Formula, Symmetry, Case, Method, Lowest optical-branch frequency at the BZ center (negative for an imaginary mode) [cm-1], Average high-frequency dielectric constant, Mean long-wavelength refractive index, Extraordinary minus ordinary refractive index, measured
calcium fluoride (CaF2), P42/mnm, "(001) biaxial strain, ε = +3.6%", DFT (LDA), 76.30, 2.137, 1.462, 0.031, "CaF2 (Fm-3m): size of the birefringence 0.0025 (evaporated film, from columnar microstructure, optic axis normal to film); unstrained CaF2 (fluorite, Fm-3m): electronic permittivity 2.05 (300 K, FT-IR reflectivity and transmittance with Lorentz fit); unstrained CaF2 (phase not stated): refractive index 1.434 (polycrystal, at 587.6 nm, hot-pressed, Irtran 3)"